Computed values

PBE+D3 run on scheelite-type lithium gadolinium fluoride finished: bulk modulus K = 80 GPa; vs lab value: bulk modulus = 76 GPa (Birch-Murnaghan fit)
r2SCAN+D4 run on YNiSi3 (Cmmm, orthorhombic) finished: mean atomic volume = 16 Å³ per atom; vs lab value: YNiSi3 (Amm2): volume = 16.59 Å³/atom (diffraction)
revTPSS run on cooperite (platinum(II) sulfide) finished: calculated minimum direct energy gap = 0.57 eV; vs lab value: band gap = 0.64 eV (thermal gap)
r2SCAN+D4 run on beta-gallium oxide finished: bulk modulus K = 186 GPa; vs lab value: bulk modulus = 185 GPa (β, 298 K, Voigt average of measured single-crystal stiffnesses)
HSE06+D3 run on inverse Heusler Fe2CoGa finished: ΔHf = -0.1 eV per atom
DFT-r2SCAN run on NaAl11O17 (P63/mmc) finished: mean atomic volume = 11 Å³ per atom; vs lab value: volume = 10.53 Å³/atom (diffraction)
r2SCAN+rVV10 run on Ba2YCu3O7 (Pmmm) finished: vL = 5.88 km/s, transverse sound velocity vt = 3.24 km/s, Debye temp. = 452 K; vs lab value: longitudinal speed of sound = 4.2 km/s (ceramic, 300 K), transverse speed of sound = 2.6 km/s (ceramic, 300 K), Debye temperature = 380 K (calorimetric, nominal oxygen content, low-temperature specific heat)
DFT-PBEsol run on Tl2SeO4 (Pnma) (remark: it relaxed far from the starting structure) finished: effective isotropic shear modulus μ = 7.95 GPa, E (polycrystalline average) = 21.8 GPa, ν_iso = 0.369, elastic stiffness c11 = 40.0 GPa, elastic stiffness c12 = 18.4 GPa, elastic stiffness c13 = 21.4 GPa
DD-r2SCANH with spin-orbit coupling run on defect chalcopyrite zinc thiogallate, geometry optimized with r2SCAN finished: calculated bandgap energy = 4.1 eV
PBE0 run on monoclinic indium niobate finished: effective isotropic shear modulus μ = 69.9 GPa, E (polycrystalline average) = 186 GPa, ν_iso = 0.334, elastic stiffness c11 = 277 GPa, elastic stiffness c12 = 152 GPa, elastic stiffness c13 = 158 GPa
r2SCANh run on CsBiGeS4 (P2_1/c, monoclinic) finished: ΔHf = -0.8 eV per atom
DFT-PBE run on rutile magnesium fluoride (remark: the highest polar mode's) finished: TO phonon wavenumber at the Brillouin zone centre = 422 1/cm
DFT (LDA) run on bromellite (beryllium oxide) finished: static relative permittivity = 7; vs lab value: static permittivity = 6.5 (ceramic, at 1 MHz)
DFT (LDA) run on LiZnN (F-43m) finished: a-axis lattice constant = 4.784 Å; vs lab value: a = 4.877 Å (fluorite type)
HSE06+D3 run on perovskite potassium nickel trifluoride (remark: in its own antiferromagnetic order) finished: total magnetic moment per atom = 0.0 μ_B/atom
DFT-PBE run on GdRh (Pm-3m, cubic) finished: spin magnetic moment of Gd = 6.96 μ_B, spin magnetic moment of Rh = 0.09 μ_B
LAK run on cotunnite-type barium hydride finished: mean atomic volume = 19 Å³ per atom; vs lab value: volume = 18.54 Å³/atom (diffraction)
optB88-vdW run on Rh2Si (Pnma, orthorhombic) finished: mean atomic volume = 14 Å³ per atom
revPBE+D3 run on rubidium calcium fluoride (Pm-3m, cubic) finished: calculated bandgap energy = 6.7 eV; vs lab value: band gap = 10.9 eV
r2SCAN+D4 run on 1T-titanium ditelluride (P-3m1, trigonal) finished: mean atomic volume = 28 Å³ per atom; vs lab value: volume = 26.76 Å³/atom (diffraction)
DFT-r2SCAN run on cristobalite-type boron phosphate (I-4, tetragonal), r2SCAN+rVV10 optimized structure (remark: of the electrons alone, at long wavelengths) finished: refractive index (RI) = 1.60, n_max − n_min = 0.00818; vs lab value: refractive index = 1.597 (high-cristobalite type, at 589 nm, mean index), size of the birefringence = 0.0056 (at 589 nm)
DFT-PBE run on B2 RhGa (Pm-3m, cubic) finished: ΔHf = -0.7 eV per atom; vs lab value: formation enthalpy = -146 kJ/mol (give or take 0.024, by direct synthesis calorimetry)
DFT-PBE run on Sm4GaSbS9 (Aea2, orthorhombic) finished: ΔHf = -1.6 eV per atom
PBE+D3 run on t-sodium thioantimonate finished: highest phonon frequency as q → 0 including the nonanalytic term = 389 1/cm